Simulation summary

Compound & Space group & System & Method & E$_{form}$ [eV per atom] & experimental value \\
\hline
SrTeO4 & Pbcn & - & r2SCANh & -1.95 & - \\
PbB$_6$O$_{10}$ & C2/c & - & DFT-HSE06 & -2.32 & PbB6O10 (phase not stated): formation enthalpy -1003 kcal/mol (polycrystal, 298 K, solution calorimetry) \\
intermetallic Pd$_6$BeZn$_2$Tl & P4/nmm & - & DFT-r2SCAN & -0.46 & - \\
La$_2$OSe$_2$ & P-3m1 & - & DFT-r2SCAN & -2.27 & - \\
BaAg$_2$GeS$_4$ & I222 & - & DFT-r2SCAN & -0.94 & - \\
zinc cobalt oxide (ZnCo$_2$O$_4$) & Fd-3m & spin-paired calculation & r2SCAN+U & -1.44 & - \\
intermetallic Li$_3$Ti$_5$Al$_8$ & P4/mmm & - & DFT-r2SCAN & -0.32 & - \\
lithium ruthenium fluoride (Li$_3$Ru$_2$F$_{12}$) & Cmm2 & - & r2SCAN+rVV10 & -2.46 & - \\
Rb2LiVO4 & Cmc21 & - & r2SCAN+rVV10 & -2.47 & - \\
rubidium iron fluoride (Rb$_2$FeF$_6$) & I4/mmm & - & DFT-r2SCAN & -2.71 & - \\
manganese selenide (Mn$_3$Se$_4$) & P-1 & - & DFT-r2SCAN & -0.80 & - \\
scandium arsenide (Sc$_3$As$_2$) & P4/mbm & - & DFT-PBE & -1.14 & - \\
nickel beryllium boride (Ni$_3$Be$_8$B) & R3m & - & DFT-r2SCAN & -0.28 & - \\
B$_3$O$_4$NH$_2$ & P1 & - & DFT-HSE06 & -1.75 & - \\
sodium gadolinium fluoride (NaGdF$_4$) & P3 & - & DFT-PBE & -3.63 & NaGdF4 (alloy, P-6): formation enthalpy -2306 kJ/mol, or -3.983 eV/atom (298 K, oxide melt solution calorimetry) \\
Ba2MnTcO6 & Fm-3m & - & r2SCAN+U & -2.50 & - \\
intermetallic ThHfIr$_2$ & P2$_1$/m & - & DFT-r2SCAN & -0.99 & - \\
potassium sodium tin arsenide (KNaSn$_4$As$_4$) & P-6m2 & - & DFT-r2SCAN & -0.33 & - \\
lanthanum zinc antimonide (La$_2$ZnSb$_4$) & I-4m2 & - & DFT-r2SCAN & -0.93 & - \\
body-centered cubic W & - & - & DFT-PBE & 0.00 & - \\
LiFe$_2$OF$_5$ & Cm & - & PBE+U & -2.52 & - \\
CsCl-type TlCl & - & - & r2SCAN+rVV10 & -1.21 & formation enthalpy -204.1 kJ/mol (298 K) \\
ruthenium silicide (Ru$_5$Si$_3$) & Pbam & - & DFT-r2SCAN & -0.46 & - \\
TiHgB & P-3m1 & - & DFT-r2SCAN & -0.58 & - \\